Simulation summary

crystal	symmetry	system	method	remark	result	lab value
NaLiLu2O4	I-4m2	-	GGA-PBEsol	doubtful	harmonic average of the effective mass of holes over crystal directions 0.794 m0	-
SiC	P3m1	+3% biaxial strain in the (10-10) plane	GGA-PBE	-	harmonic average of the effective mass of holes over crystal directions 0.562 m0; energy difference ΔE with respect to the unstrained lattice 28.55 meV/atom; direction-averaged in-plane stress σip (positive for tension) 14.40 GPa	unstrained SiC (alpha, wurtzite, P63mc): hole mass 1 m_e (300 K)
α-Ge3N4	-	+2% biaxial strain in the (10-10) plane, other dimensions held	GGA-PBEsol	doubtful	harmonic average of the effective mass of holes over crystal directions 1.400 m0	-
GaSe	-	2D sheet, +0.5% uniaxial strain along a shortest lattice vector	DFT-LDA	doubtful	harmonic average of the effective mass of holes over crystal directions 3.053 m0	-
Na3BiO4	I-42m	-	DFT-LDA	doubtful	harmonic average of the effective mass of holes over crystal directions 5.001 m0	-
ordered Cd0.75Zn0.25Se	Cm	-	DFT-LDA	-	harmonic average of the effective mass of holes over crystal directions 0.149 m0; isotropic shear modulus μ (Hill approximation) 17.20 GPa; isotropic Young's modulus in the Voigt–Reuss–Hill (VRH) scheme 47.28 GPa; isotropic Poisson ratio (VRH) 0.374; longitudinal wave velocity of the polycrystalline aggregate 3.868 km/s	-
ordered PbSe0.4Te0.6	C2/m	-0.5% biaxial strain in the (001) plane	r²SCAN	doubtful	harmonic average of the effective mass of holes over crystal directions 0.112 m0	-
anatase HfO2	I41/amd	-	r²SCAN	doubtful	harmonic average of the effective mass of holes over crystal directions 1.097 m0	-
AlSc3O6	R3	+1.5% uniaxial strain along [0001]	AM05	doubtful	harmonic average of the effective mass of holes over crystal directions 2.362 m0	-
ordered Ge1.5Si1.5N4	Pm	-0.75% biaxial strain in the (001) plane	DFT-LDA	-	harmonic average of the effective mass of holes over crystal directions 1.176 m0	-
TiSiC2	P3m1	-	GGA-PBE	-	harmonic average of the effective mass of holes over crystal directions 0.985 m0	-
ordered GaSe0.75S0.25	P3m1	+1% biaxial strain in the (0001) plane	PBE+D3(BJ)	-	harmonic average of the effective mass of holes over crystal directions 0.229 m0; energy difference ΔE with respect to the unstrained lattice 1.491 meV/atom; direction-averaged in-plane stress σip (positive for tension) 1.117 GPa	-
Na3BaLuSe4	P-43m	+1.5% uniaxial strain along [001]	GGA-PBEsol	-	harmonic average of the effective mass of holes over crystal directions 1.158 m0; energy difference ΔE with respect to the unstrained lattice 0.549 meV/atom; axial stress under uniaxial loading (tensile positive) 0.401 GPa	-
GaAl2B2N5	Cm	-2% uniaxial strain along [001]	DFT-LDA	doubtful	harmonic average of the effective mass of holes over crystal directions 0.869 m0	-
CdHg2Zn2S5	Imm2	+1.5% biaxial strain in the (010) plane, other dimensions held	r²SCAN	-	harmonic average of the effective mass of holes over crystal directions 0.296 m0; energy difference ΔE with respect to the unstrained lattice 4.161 meV/atom; direction-averaged in-plane stress σip (positive for tension) 1.999 GPa	-
orthorhombic CsPbBr3	Pnma	-	r2SCAN+rVV10	-	harmonic average of the effective mass of holes over crystal directions 1.553 m0	hole mass 0.24 m_e (single crystal, angle-resolved photoelectron spectroscopy)